First-principles data

According to DFT (LDA), rhombohedral Ga4AlN2As3 [R3m] (+1% biaxial strain in the (0001) plane, other dimensions held) has a density of electronic states g(E) within roughly 0.2 eV on either side of the Fermi level of 0.113 states/eV per atom, an energy difference ΔE with respect to the unstrained lattice of 2.230 meV per atom and an average in-plane stress (tensile positive) of 1.994 GPa. According to PBEsol+DMFT, tetragonal VIr5 [P4/mmm] has a largest long-lived d-shell local moment in the paramagnetic state of 0.211 Bohr magnetons, a highest instantaneous on-site magnetic moment of the d electrons of 1.832 Bohr magnetons and a ratio of the quasiparticle effective mass to the band mass of 1.072. At the DFT (r2SCAN) level, monoclinic Pb2O3 (lead sesquioxide) [P21/c] (+3% uniaxial strain along [100]) shows a calculated bandgap of 1.37 eV. According to DFT-PBEsol, Mg2CdHgZnSe5 [Cm] has a hole eff. mass (directional harmonic avg.) of 0.261 m_0, a polycrystalline shear modulus in the Voigt-Reuss-Hill approximation of 16.65 GPa, a Hill Young's modulus EH of 45.11 GPa, a Poisson's ratio from the Hill-averaged bulk and shear moduli of 0.355 and a polycrystalline longitudinal elastic wave velocity vl of 3.768 km/s. At the CHGNet 0.3.0 (machine-learned potential) level, Pb2TiNbO6 [P4/mmm] (+2% biaxial strain in the (001) plane) (remark: without LO-TO splitting) shows a highest Γ-point phonon frequency of 480 cm-1. According to DFT (r2SCAN), tetragonal AgPt2Zn [I-4m2] has a crystal density of 15.25 g/cm^3, an average nearest-neighbor distance ⟨dNN⟩ of 2.769 Å, an a-axis lattice constant of 4.005 Å, a cell parameter along the c axis of 7.648 Å and an average nearest-neighbor distance at the 12-coordinate Ag site of 2.790 Å. According to hybrid DFT (HSE06), tetragonal RbPbI3 (rubidium lead iodide) [I4/mcm] (on the lattice of CsPbI3) has an average nearest-neighbor distance ⟨dNN⟩ of 3.364 Å and an average nearest-neighbor distance at the 8-coordinate Rb site of 4.149 Å. According to rVV10, monoclinic CaThI4Br2 [C2] has a bulk modulus B0 of 16 GPa. According to hybrid DFT (HSE06), hexagonal RbAlSi [P63/mmc] (on the lattice of KAlSi) has a calculated bandgap of 0.79 eV. At the DD-RSH-CAM level, trigonal Y2O2Se (yttrium oxyselenide) [P-3m1] (+1.2% biaxial strain in the (0001) plane) shows a calculated bandgap of 3.86 eV. According to DFT-PBEsol, rhombohedral ordered In0.6Al0.4P0.6Sb0.4 [R3m] (+1.5% shear strain between [11-20] and [0001]) has a calculated bandgap of 0.00 eV. According to hybrid DFT (HSE06), cubic Cu6AsN [Fm-3m] has a formation enthalpy of 0.23 eV atom⁻¹. According to rVV10, SiH3Br [Pmn21] (remark: without LO-TO splitting) has a highest Γ-point phonon frequency of 2208 cm-1. According to hybrid DFT (HSE06), SrRuO3 [I4/mcm] (+2% uniaxial strain along [001]) has a volume per atom of 12.0 Å³ per atom. When unstrained SrRuO3 (Pnma) is measured, the volume is 12.08 Å³/atom (diffraction). According to hybrid DFT (HSE06), monoclinic Na3Ag2AuF6 [C2/m] has a calculated bandgap of 3.42 eV. According to DFT (r2SCAN), MgHf2 [C2/m] has a density of electronic states g(E) within roughly 0.4 eV on either side of the Fermi level of 0.583 states/eV per atom and a maximum phonon frequency at Γ (simulation cell) of 246.6 cm-1. According to DFT-PBEsol, L21 TaNi2Al (on the lattice of HfNi2Al) has a calculated bandgap of 0.00 eV. As measured, unstrained TaNi2Al (Heusler, Fm-3m) has a band gap of 0 eV (a metal, no gap). According to hybrid DFT (HSE06), rhombohedral Ge2Si2C [R3m] (-1.2% biaxial strain in the (0001) plane) has a density of electronic states g(E) within roughly 0.2 eV on either side of the Fermi level of 0.095 states/eV per atom, an energy difference ΔE with respect to the unstrained lattice of 3.114 meV per atom and an average in-plane stress (tensile positive) of -2.553 GPa. According to DFT-PBEsol, ZnAlBiTe [R3m] has a stiffness matrix element C33 of 88.13 GPa, a stiffness matrix element C44 of 20.44 GPa, a Poisson's ratio from the Hill-averaged bulk and shear moduli of 0.282, a polycrystalline longitudinal elastic wave velocity vl of 3.588 km/s, a polycrystalline shear wave velocity of 1.978 km/s and a Debye temperature from elastic constants of 211.2 K. At the SevenNet-0 (machine-learned potential) level, V6RuPd [Pm-3] shows a lowest optical phonon frequency at Γ (imaginary shown as negative) of 117.8 cm-1. At the DFT (r2SCAN) level, zinc blende cadmium telluride [F-43m] (+1.6% uniaxial strain along [110]) shows a lowest optical phonon frequency at Γ (imaginary shown as negative) of 133.8 cm-1. According to hybrid DFT (HSE06), Ti2V3Pd [R-3m] has a lowest optical phonon frequency at Γ (imaginary shown as negative) of 155.2 cm-1. According to HSE06+BSE, tetragonal RbScO2 [P4/nmm] (at 3 GPa) has a binding energy of the lowest zero-momentum exciton of 1.032 eV, an energy of the first bright exciton of 4.311 eV and a n(589 nm) with excitonic effects of 1.905. According to DFT-PBEsol, tetragonal K2H2S [I4/mmm] has a formation enthalpy of -0.66 eV atom⁻¹.